First-principles data

In experiments on Fe1.125Te (alloy, P4/nmm), the ordered moment is 2.07 μB (for Fe, average per Fe, neutron diffraction).
Task: estimate the r²SCAN result for Fe$_9$Te$_8$ (P4mm, tetragonal) (remark: the magnetic order is undecided).
Answer: maximum local magnetic moment 3.15 Bohr magnetons, saturation magnetic polarisation J$_s$ 0.00 T, modulus of the electron spin polarization P(E$_F$) 0.00 % and min(E$_{non}$-FM) − E$_{FM}$ -111 meV per magnetic atom

Q: What does r²SCAN give for Mn3Fe2Ge2Si (Cm)?
A: The maximum local magnetic moment is 3.49 Bohr magnetons, the saturation magnetic polarisation J$_s$ is 0.00 T, the modulus of the electron spin polarization P(E$_F$) is 0.00 % and the min(E$_{non}$-FM) − E$_{FM}$ is -28 meV per magnetic atom.

Q: What does r²SCAN give for Ni$_4$Fe$_5$ (C2/m, monoclinic)?
A: The maximum local magnetic moment is 2.99 Bohr magnetons, the saturation magnetic polarisation J$_s$ is 1.93 T, the modulus of the electron spin polarization P(E$_F$) is 61 % and the min(E$_{non}$-FM) − E$_{FM}$ is 50 meV per magnetic atom.

Task: estimate the r2SCANh result for ReAg$_8$P$_7$N$_{16}$ (P$\bar{4}$, tetragonal).
Answer: maximum local magnetic moment 0.72 Bohr magnetons, saturation magnetic polarisation J$_s$ 0.00 T and min(E$_{non}$-FM) − E$_{FM}$ -11.1 meV per magnetic atom

Q: What does r²SCAN give for Zn$_3$Ni$_8$MnN$_3$ (P4/mmm, tetragonal)?
A: The maximum local magnetic moment is 2.87 Bohr magnetons, the saturation magnetic polarisation J$_s$ is 0.00 T, the modulus of the electron spin polarization P(E$_F$) is 0.00 % and the min(E$_{non}$-FM) − E$_{FM}$ is -40 meV per magnetic atom.

Task: estimate the r2SCAN+U result for Ni3CoO4 (Cmmm).
Answer: maximum local magnetic moment 2.58 Bohr magnetons, saturation magnetic polarisation J$_s$ 0.16 T and min(E$_{non}$-FM) − E$_{FM}$ -98 meV per magnetic atom

Q: What does r²SCAN give for L12 NiPt3 (Pm-3m)?
A: The maximum local magnetic moment is 1.08 Bohr magnetons, the saturation magnetic polarisation J$_s$ is 0.00 T, the modulus of the electron spin polarization P(E$_F$) is 0.00 % and the min(E$_{non}$-FM) − E$_{FM}$ is -24 meV per magnetic atom.

Task: estimate the r2SCAN+rVV10 result for BiZrY (I4/mmm, tetragonal).
Answer: maximum local magnetic moment 0.34 Bohr magnetons, saturation magnetic polarisation J$_s$ 0.00 T, modulus of the electron spin polarization P(E$_F$) 0.00 % and min(E$_{non}$-FM) − E$_{FM}$ -7 meV per magnetic atom

Q: What does r²SCAN give for VPt (P4/mmm)?
A: The maximum local magnetic moment is 1.10 Bohr magnetons, the saturation magnetic polarisation J$_s$ is 0.00 T, the modulus of the electron spin polarization P(E$_F$) is 0.00 % and the min(E$_{non}$-FM) − E$_{FM}$ is -43 meV per magnetic atom.

Task: estimate the r²SCAN result for AlIr$_3$Fe$_4$ (Immm, orthorhombic).
Answer: maximum local magnetic moment 3.24 Bohr magnetons, saturation magnetic polarisation J$_s$ 1.58 T, modulus of the electron spin polarization P(E$_F$) 17 % and min(E$_{non}$-FM) − E$_{FM}$ 34 meV per magnetic atom

Task: estimate the r²SCAN result for CoHfGe (Pnma, orthorhombic).
Answer: maximum local magnetic moment 1.01 Bohr magnetons, saturation magnetic polarisation J$_s$ 0.24 T, modulus of the electron spin polarization P(E$_F$) 18 % and min(E$_{non}$-FM) − E$_{FM}$ 9 meV per magnetic atom

Task: estimate the r²SCAN result for CeSmN2 (I41/amd) (remark: 4f moments left out; the magnetic order is undecided).
Answer: maximum local magnetic moment 0.50 Bohr magnetons, saturation magnetic polarisation J$_s$ 0.00 T, modulus of the electron spin polarization P(E$_F$) 0.00 % and min(E$_{non}$-FM) − E$_{FM}$ -2 meV per magnetic atom

Q: What does r²SCAN give for BiGa$_2$CaBa$_4$ (I4/mcm, tetragonal)?
A: The maximum local magnetic moment is 0.14 Bohr magnetons, the saturation magnetic polarisation J$_s$ is 0.04 T and the modulus of the electron spin polarization P(E$_F$) is 98 %.

Task: estimate the r2SCAN+U result for Tl2Ba5Mn5(SO4)12 (P2) (remark: the magnetic order is undecided).
Answer: maximum local magnetic moment 4.31 Bohr magnetons

Q: What does r2SCAN+U+rVV10 give for WLuO$_4$ (P2/c, monoclinic)?
A: The maximum local magnetic moment is 0.39 Bohr magnetons, the saturation magnetic polarisation J$_s$ is 0.00 T and the min(E$_{non}$-FM) − E$_{FM}$ is -2 meV per magnetic atom.

Task: estimate the r2SCAN+U result for Mg3Ni4O8 (R-3m).
Answer: maximum local magnetic moment 1.70 Bohr magnetons, saturation magnetic polarisation J$_s$ 0.00 T and min(E$_{non}$-FM) − E$_{FM}$ -2 meV per magnetic atom

Task: estimate the r2SCAN+U result for Co$_3$NiCa$_4$Si$_8$O$_{24}$ (P1, triclinic).
Answer: maximum local magnetic moment 2.63 Bohr magnetons, saturation magnetic polarisation J$_s$ 0.00 T and min(E$_{non}$-FM) − E$_{FM}$ -2 meV per magnetic atom

Task: estimate the r²SCAN result for Ga$_2$FeS$_4$ (I$\bar{4}$, tetragonal).
Answer: maximum local magnetic moment 3.30 Bohr magnetons, saturation magnetic polarisation J$_s$ 0.00 T and min(E$_{non}$-FM) − E$_{FM}$ -3 meV per magnetic atom

Task: estimate the r²SCAN result for In$_2$CuSr$_5$ (Ima2, orthorhombic).
Answer: maximum local magnetic moment 0.09 Bohr magnetons, saturation magnetic polarisation J$_s$ 0.01 T, modulus of the electron spin polarization P(E$_F$) 25 % and min(E$_{non}$-FM) − E$_{FM}$ 20 meV per magnetic atom

As measured, WMnO4 (P2/c) has an ordered moment of 4.6 μB (for Mn, at a low temperature, by neutron powder diffraction, on a polycrystal).
Q: What does r2SCAN+U give for WMnO4 (C2/m)?
A: The maximum local magnetic moment is 4.19 Bohr magnetons, the saturation magnetic polarisation J$_s$ is 0.00 T and the min(E$_{non}$-FM) − E$_{FM}$ is -3 meV per magnetic atom.

Task: estimate the r²SCAN result for Fe$_5$Mn$_7$Ge$_6$ (Amm2, orthorhombic).
Answer: maximum local magnetic moment 3.38 Bohr magnetons, saturation magnetic polarisation J$_s$ 1.58 T, modulus of the electron spin polarization P(E$_F$) 64 % and min(E$_{non}$-FM) − E$_{FM}$ 33 meV per magnetic atom

Task: estimate the r²SCAN result for CaYNi4 (F-43m).
Answer: maximum local magnetic moment 0.11 Bohr magnetons, saturation magnetic polarisation J$_s$ 0.04 T and modulus of the electron spin polarization P(E$_F$) 28 %

Task: estimate the GGA-PBEsol result for MnCr$_2$C$_2$ (Cmcm, orthorhombic) (remark: the magnetic order is undecided).
Answer: maximum local magnetic moment 0.45 Bohr magnetons, saturation magnetic polarisation J$_s$ 0.15 T, modulus of the electron spin polarization P(E$_F$) 9 % and min(E$_{non}$-FM) − E$_{FM}$ 3 meV per magnetic atom

Task: estimate the r²SCAN result for Pt$_4$Os$_2$Ni$_2$Co (I4/mmm, tetragonal) (remark: the magnetic order is undecided).
Answer: maximum local magnetic moment 2.21 Bohr magnetons, saturation magnetic polarisation J$_s$ 0.47 T, modulus of the electron spin polarization P(E$_F$) 53 % and min(E$_{non}$-FM) − E$_{FM}$ 2 meV per magnetic atom

Task: estimate the r²SCAN result for Pt$_3$Ni$_4$ (R3, rhombohedral).
Answer: maximum local magnetic moment 0.94 Bohr magnetons, saturation magnetic polarisation J$_s$ 0.58 T, modulus of the electron spin polarization P(E$_F$) 74 % and min(E$_{non}$-FM) − E$_{FM}$ 69 meV per magnetic atom

Q: What does r²SCAN give for RuMgLaBaO$_6$ (I$\bar{4}$, tetragonal)?
A: The maximum local magnetic moment is 1.54 Bohr magnetons, the saturation magnetic polarisation J$_s$ is 0.00 T and the min(E$_{non}$-FM) − E$_{FM}$ is -32 meV per magnetic atom.

Q: What does r²SCAN give for V$_4$NiS$_8$ (C2/m, monoclinic)?
A: The maximum local magnetic moment is 1.38 Bohr magnetons, the saturation magnetic polarisation J$_s$ is 0.00 T and the min(E$_{non}$-FM) − E$_{FM}$ is -5 meV per magnetic atom.

Task: estimate the r²SCAN result for Cu3AuO4 (P-6m2).
Answer: maximum local magnetic moment 0.92 Bohr magnetons, saturation magnetic polarisation J$_s$ 0.46 T, modulus of the electron spin polarization P(E$_F$) 24 % and min(E$_{non}$-FM) − E$_{FM}$ 9 meV per magnetic atom

Q: What does r²SCAN give for Mn$_7$MoAs$_4$ (P4mm, tetragonal)?
A: The maximum local magnetic moment is 3.95 Bohr magnetons, the saturation magnetic polarisation J$_s$ is 0.00 T, the modulus of the electron spin polarization P(E$_F$) is 0.00 % and the min(E$_{non}$-FM) − E$_{FM}$ is -87 meV per magnetic atom.

Q: What does r²SCAN give for SnFe$_6$Sb$_3$ (P6$_3$/m, hexagonal)?
A: The maximum local magnetic moment is 2.89 Bohr magnetons, the saturation magnetic polarisation J$_s$ is 1.06 T, the modulus of the electron spin polarization P(E$_F$) is 41 % and the min(E$_{non}$-FM) − E$_{FM}$ is 27 meV per magnetic atom.

Q: What does r²SCAN give for Al$_2$Co$_3$Fe (P$\bar{3}$m1, trigonal)?
A: The maximum local magnetic moment is 2.90 Bohr magnetons, the saturation magnetic polarisation J$_s$ is 0.88 T, the modulus of the electron spin polarization P(E$_F$) is 28 % and the min(E$_{non}$-FM) − E$_{FM}$ is 59 meV per magnetic atom.

Q: What does r²SCAN give for Co$_4$MnGe$_6$ (I$\bar{4}$2m, tetragonal) (remark: the magnetic order is undecided)?
A: The maximum local magnetic moment is 4.27 Bohr magnetons, the saturation magnetic polarisation J$_s$ is 0.37 T, the modulus of the electron spin polarization P(E$_F$) is 0.00 % and the min(E$_{non}$-FM) − E$_{FM}$ is 4 meV per magnetic atom.